Computed values

| Formula | Space group | Theory | R2SCAN gap with the coupling [eV] | lab value |
|---|---|---|---|---|
| Cu2ZrTeSeS | C2/m, no. 12 | r²SCAN with spin–orbit coupling | 0.12 | - |
| rubidium disilicate (Rb2Si2O5) | C2/c, no. 15 | r²SCAN with spin–orbit coupling | 4.76 | - |
| Bi2Te2O7 | C2/m, no. 12 | r²SCAN with spin–orbit coupling | 2.72 | - |
| Sc(SeH)Se | Pmn2_1, no. 31 | r²SCAN with spin–orbit coupling | 1.00 | - |
| Na4Ga3Ge3O12(BH4) | P-43n | r²SCAN with spin–orbit coupling | 4.37 | - |
| TlHgAuS2 | P2/c | r²SCAN with spin–orbit coupling | 0.54 | - |
| FrPbF3 | R3c, no. 161 | r²SCAN with spin–orbit coupling | 2.78 | - |
| HgInS | C2/m, no. 12 | r²SCAN with spin–orbit coupling | 1.02 | - |
| strontium metaborate (SrB2O4) | Cc, no. 9 | r²SCAN with spin–orbit coupling | 6.43 | - |
| Rb3Ac3HfO8 | R-3m, no. 166 | r²SCAN with spin–orbit coupling | 2.66 | - |
| Ra3CaF8 | I4/mmm | r²SCAN with spin–orbit coupling | 6.28 | - |
| K2ScAlO4 | I-4 | r²SCAN with spin–orbit coupling | 4.53 | - |
| β-PtO2 | Pnnm | r²SCAN with spin–orbit coupling | 0.82 | PtO2 (P-3m1): band gap = 1.8 eV (nanostructure, quoted from Jin et al.) |
| Ba(H2PO4)2 | Pccn | r²SCAN with spin–orbit coupling | 6.41 | - |
| Rb6BrCl2F3 | C2/m, no. 12 | r²SCAN with spin–orbit coupling | 4.97 | - |
| SrCd2UO6 | R3, no. 146 | r²SCAN with spin–orbit coupling | 2.01 | - |
| BaAg2SiSe2S2 | C2, no. 5 | r²SCAN with spin–orbit coupling | 1.05 | - |
| N-niobium pentoxide | C2/m, no. 12 | r²SCAN with spin–orbit coupling | 2.14 | Nb2O5 (phase not stated): band gap = 3.4 eV (n-type) |
| NbVO5 | P2_1/c, no. 14 | r²SCAN with spin–orbit coupling | 2.44 | - |
| ZrI2Cl | Amm2, no. 38 | r²SCAN with spin–orbit coupling | 0.24 | - |
| Na2NiO2 | Cmc21 | r²SCAN with spin–orbit coupling | 1.45 | - |
| Li2SnCl6 | P-31m, no. 162 | r²SCAN with spin–orbit coupling | 3.48 | - |
| CaTe2O5 | P2_1/c, no. 14 | r²SCAN with spin–orbit coupling | 3.88 | - |
| K2(HF)4(HF2)F | P2_1/c, no. 14 | r²SCAN with spin–orbit coupling | 8.17 | - |
| KTl2AgF8 | Pmmm, no. 47 | r²SCAN with spin–orbit coupling | 0.33 | - |
| Ac2(CN2)S2 | C2/m, no. 12 | r²SCAN with spin–orbit coupling | 3.45 | - |
| Fr2SeCl4 | I4/mmm, no. 139 | r²SCAN with spin–orbit coupling | 2.59 | - |
| rubidium uranate (Rb2UO4) | I4/mmm, no. 139 | r²SCAN with spin–orbit coupling | 1.61 | - |
| C14H10N2O9Zn | C2/c, no. 15 | r²SCAN with spin–orbit coupling | 3.15 | - |
| La3MoN5 | I4/mcm, no. 140 | r²SCAN with spin–orbit coupling | 0.97 | - |
| BaSrCaWO6 | P-1, no. 2 | r²SCAN with spin–orbit coupling | 3.47 | - |
| Ca4Bi2S | I4/mmm | r²SCAN with spin–orbit coupling | 0.64 | - |